## tetragonal Li6O2BrCl in #123, 1 + 1 superlattice
r²SCAN results
density: 2.659 g/cm³
average nearest-neighbor distance: 2.097 Å
a-axis length: 3.895 Å
unit-cell parameter c: 7.780 Å
average distance d_avg from Cl to the 12 nearest atoms: 2.730 Å
average distance d_avg from Br to the 12 nearest atoms: 2.776 Å

## BaSrMg4Bi4 in P-3m1, 1 + 1 superlattice
GGA-PBE results
density: 5.684 g/cm³
average nearest-neighbor distance: 3.089 Å
a-axis length: 4.886 Å
unit-cell parameter c: 16.36 Å
average distance d_avg from Ba to the 6 nearest atoms: 3.591 Å
average distance d_avg from Sr to the 6 nearest atoms: 3.468 Å

## hexagonal RuOs in #187, 1 + 1 superlattice
GGA-PBEsol results
density: 17.76 g/cm³
average nearest-neighbor distance: 2.652 Å
a-axis length: 2.710 Å
unit-cell parameter c: 4.282 Å
average distance d_avg from Os to the 12 nearest atoms: 2.681 Å
average distance d_avg from Ru to the 12 nearest atoms: 2.681 Å

## ZrNbTi2Ge4 in Pmmm, 1 + 1 superlattice
GGA-PBEsol results
density: 7.140 g/cm³
average nearest-neighbor distance: 2.641 Å
a-axis length: 3.725 Å
b lattice parameter: 4.709 Å
unit-cell parameter c: 7.562 Å
average distance d_avg from Zr to the 12 nearest atoms: 2.908 Å

## monoclinic Sn4SSe2Te in #6
rev-vdW-DF2 results
density: 5.821 g/cm³
average nearest-neighbor distance: 2.763 Å
a-axis length: 4.594 Å
b lattice parameter: 4.212 Å
unit-cell parameter c: 11.68 Å
β angle of the conventional unit cell: 90.11 degrees

## trigonal Hf2TiCrN4 in #164, 1 + 1 superlattice
GGA-PBE results
density: 9.788 g/cm³
average nearest-neighbor distance: 2.194 Å
a-axis length: 3.068 Å
unit-cell parameter c: 10.68 Å
average distance d_avg from Ti to the 6 nearest atoms: 2.191 Å
average distance d_avg from Cr to the 6 nearest atoms: 2.156 Å

## HfTiO4 in I-4m2, 1 + 1 superlattice
GGA-PBE results
density: 6.213 g/cm³
average nearest-neighbor distance: 1.997 Å
a-axis length: 3.911 Å
unit-cell parameter c: 10.15 Å
average distance d_avg from Ti to the 6 nearest atoms: 1.992 Å
average distance d_avg from Hf to the 6 nearest atoms: 2.071 Å
measured: HfTiO4 (Pbcn): density = 7.21 g/cm³

## Y2HfTiC8 in Pmmm, 2 + 2 superlattice
GGA-PBEsol results
density: 7.141 g/cm³
average nearest-neighbor distance: 1.866 Å
a-axis length: 3.518 Å
b lattice parameter: 6.112 Å
unit-cell parameter c: 10.82 Å
average distance d_avg from Hf to the 12 nearest atoms: 2.359 Å

## orthorhombic HfTiZr2N4 in #25, 2 + 2 superlattice
GGA-PBEsol results
density: 8.696 g/cm³
average nearest-neighbor distance: 2.206 Å
a-axis length: 3.100 Å
b lattice parameter: 5.345 Å
unit-cell parameter c: 10.71 Å
average distance d_avg from Hf to the 6 nearest atoms: 2.226 Å

## Ta2SnPbS4 in P-3m1, 1 + 1 superlattice
GGA-PBEsol results
density: 8.148 g/cm³
average nearest-neighbor distance: 2.556 Å
a-axis length: 3.305 Å
unit-cell parameter c: 17.58 Å
average distance d_avg from Sn to the 2 nearest atoms: 2.790 Å
average distance d_avg from Pb to the 2 nearest atoms: 2.896 Å

## rhombohedral NiSe
r²SCAN results
density: 7.243 g/cm³
average nearest-neighbor distance: 2.372 Å
a-axis length: 9.943 Å
unit-cell parameter c: 3.318 Å
average distance d_avg from Se to the 5 nearest atoms: 2.408 Å
measured: density = 7.23 g/cm³ (mäkinenite), a = 10.01 Å (mäkinenite (γ))

## monoclinic Co2NiPdGeSi3 in #6, 1 + 1 superlattice
GGA-PBEsol results
density: 7.247 g/cm³
average nearest-neighbor distance: 2.296 Å
a-axis length: 5.289 Å
b lattice parameter: 3.217 Å
unit-cell parameter c: 5.924 Å
β angle of the conventional unit cell: 90.49 degrees

## tetragonal PbZrO3 in #99
GGA-PBE results
density: 7.735 g/cm³
average nearest-neighbor distance: 2.141 Å
a-axis length: 4.151 Å
unit-cell parameter c: 4.316 Å
mean Zr NN distance: 1.966 Å
measured: PbZrO3 (Pbam): density = 8.3 g/cm³

## orthorhombic YAlGe in #63
GGA-PBE results
density: 5.091 g/cm³
average nearest-neighbor distance: 2.804 Å
a-axis length: 4.067 Å
b lattice parameter: 10.46 Å
unit-cell parameter c: 5.781 Å
average distance d_avg from Ge to the 9 nearest atoms: 2.884 Å
measured: a = 4.05, b = 10.44, c = 5.765 Å (cell quoted from a 1990 structure determination, on the paper's own axes)

## tetragonal GeO2
GGA-PBEsol results
density: 6.144 g/cm³
average nearest-neighbor distance: 1.885 Å
a-axis length: 4.426 Å
unit-cell parameter c: 2.887 Å
average distance d_avg from Ge to the 6 nearest atoms: 1.896 Å
measured: density = 6.2777 g/cm³ (rutile, 298 K, X-ray density), a = 4.396, c = 2.863 Å (tetragonal)

## HfZrTiSnO8 in C222, 2 + 2 superlattice
GGA-PBEsol results
density: 5.859 g/cm³
average nearest-neighbor distance: 2.009 Å
a-axis length: 5.535 Å
b lattice parameter: 10.42 Å
unit-cell parameter c: 11.09 Å
average distance d_avg from Ti to the 6 nearest atoms: 1.977 Å

## monoclinic ordered Zr0.5Ti0.5Cl4 in #3, 1 + 1 superlattice
PBE+D3(BJ) results
density: 2.707 g/cm³
average nearest-neighbor distance: 2.325 Å
a-axis length: 6.052 Å
b lattice parameter: 7.285 Å
unit-cell parameter c: 6.184 Å
β angle of the conventional unit cell: 108.0 degrees

## Al2B2N2AsP in P-6m2, 3 + 3 superlattice
PBE+D3(BJ) results
density: 3.007 g/cm³
average nearest-neighbor distance: 1.854 Å
a-axis length: 3.206 Å
unit-cell parameter c: 38.99 Å
average distance d_avg from As to the 3 nearest atoms: 1.865 Å
average distance d_avg from P to the 3 nearest atoms: 1.851 Å

## orthorhombic MgZnCd2Te4 in #25, 1 + 1 superlattice
GGA-PBEsol results
density: 5.292 g/cm³
average nearest-neighbor distance: 2.715 Å
a-axis length: 4.499 Å
b lattice parameter: 9.042 Å
unit-cell parameter c: 6.363 Å
average distance d_avg from Zn to the 4 nearest atoms: 2.651 Å

## monoclinic Be4IBr6Cl in #6, 2 + 2 superlattice
r2SCAN+D3(BJ) results
density: 3.455 g/cm³
average nearest-neighbor distance: 2.168 Å
a-axis length: 5.590 Å
b lattice parameter: 5.536 Å
unit-cell parameter c: 21.05 Å
β angle of the conventional unit cell: 90.39 degrees

## orthorhombic In2Ga2P2SbAs in #25, 3 + 3 superlattice
GGA-PBE results
density: 4.905 g/cm³
average nearest-neighbor distance: 2.523 Å
a-axis length: 4.189 Å
b lattice parameter: 4.241 Å
unit-cell parameter c: 35.88 Å
average distance d_avg from As to the 4 nearest atoms: 2.583 Å

## orthorhombic BaNi2AsP in #65, 1 + 1 superlattice
GGA-PBE results
density: 6.074 g/cm³
average nearest-neighbor distance: 2.495 Å
a-axis length: 5.671 Å
b lattice parameter: 11.73 Å
unit-cell parameter c: 5.928 Å
average distance d_avg from P to the 4 nearest atoms: 2.227 Å

## orthorhombic Y4AlInN6 in #59, 2 + 2 superlattice
GGA-PBE results
density: 5.932 g/cm³
average nearest-neighbor distance: 2.329 Å
a-axis length: 3.354 Å
b lattice parameter: 4.857 Å
unit-cell parameter c: 19.98 Å
average distance d_avg from In to the 6 nearest atoms: 2.405 Å

## Cd3ZnS2Te2 in Pm
GGA-PBE results
density: 5.112 g/cm³
average nearest-neighbor distance: 2.547 Å
a-axis length: 7.533 Å
b lattice parameter: 4.361 Å
unit-cell parameter c: 7.580 Å
β angle of the conventional unit cell: 109.7 degrees